Simulation summary

orthorhombic AuCa₂Sr (Pnma, orthorhombic)
functional: r2SCAN
average volume per atom: 35 A^3/atom

orthorhombic Zn₂SrO₃ (Immm, orthorhombic)
functional: r2SCAN
average volume per atom: 12 A^3/atom

orthorhombic cadmium gallate (Pnma, orthorhombic)
functional: r2SCAN
average volume per atom: 10 A^3/atom

rhombohedral yttrium(III) telluride (R3̄m, rhombohedral)
functional: r²SCAN+D4
average volume per atom: 35 A^3/atom

chalcopyrite CdSnP2 (I-42d)
functional: r²SCAN+rVV10
average volume per atom: 25 A^3/atom

rhombohedral YInB₂O₆ (R3̄, rhombohedral)
functional: r2SCAN
average volume per atom: 11 A^3/atom

monoclinic Sn₂Cd₂Sb₃N (C2, monoclinic)
functional: r2SCAN
average volume per atom: 29 A^3/atom

tetragonal YLaN₂ (P4/mmm, tetragonal)
functional: r2SCAN
average volume per atom: 17 A^3/atom

triclinic TiHf₃O₈ (P1̄, triclinic)
functional: r2SCAN
average volume per atom: 11 A^3/atom

D022 niobium trialuminide
functional: r2SCAN
average volume per atom: 16 A^3/atom

B27-titanium monoboride
functional: r2SCAN
average volume per atom: 11 A^3/atom
experiment: volume 10.67 Å³/atom (diffraction)

monoclinic Zn₃TeSe₂ (Cc, monoclinic)
functional: r2SCAN
average volume per atom: 25 A^3/atom

tetragonal AlCoTc (I4mm, tetragonal)
functional: r2SCAN
average volume per atom: 13 A^3/atom

tetragonal AlCr₄ (I4/m, tetragonal)
functional: r2SCAN
average volume per atom: 13 A^3/atom

monoclinic Ga₂Si₂O₇ (C2/c, monoclinic)
functional: r2SCAN
average volume per atom: 11 A^3/atom

CuAu-I ordered InGaAs2 (P-4m2)
functional: r²SCAN+rVV10
average volume per atom: 25 A^3/atom

tetragonal GaInN₂ (I4̄2d, tetragonal)
functional: r2SCAN
average volume per atom: 13 A^3/atom

orthorhombic Co₃FeGe (Cmcm, orthorhombic)
functional: r2SCAN
average volume per atom: 11 A^3/atom

monoclinic PuLiAs₂ (P2₁/m, monoclinic)
functional: r2SCAN
average volume per atom: 20 A^3/atom

tetragonal AlGaAg₂S₄ (I4̄, tetragonal)
functional: r2SCAN
average volume per atom: 21 A^3/atom

monoclinic Ti₂Hf₂N₃ (C2/m, monoclinic)
functional: PBEsol
average volume per atom: 12 A^3/atom

tetragonal Mn₆GeSi (P4/mmm, tetragonal)
functional: r2SCAN
average volume per atom: 12 A^3/atom

tetragonal Al₃CuPr (I4mm, tetragonal)
functional: r2SCAN
average volume per atom: 19 A^3/atom

Fe3Ni12Zn (P4/mmm)
functional: r2SCAN
average volume per atom: 11 A^3/atom

cubic AlNiGe (F4̄3m, cubic)
functional: r2SCAN
average volume per atom: 15 A^3/atom

hexagonal MnHfGe (P6̄2m, hexagonal)
functional: r2SCAN
average volume per atom: 17 A^3/atom

cubic La₃Sb₅O₁₂ (I4̄3m, cubic)
functional: r2SCAN
average volume per atom: 18 A^3/atom

trigonal Mg₂B (P3̄m1, trigonal)
functional: r2SCAN
average volume per atom: 16 A^3/atom

orthorhombic ZnLa₂O₄ (Pnma, orthorhombic)
functional: r2SCAN
average volume per atom: 17 A^3/atom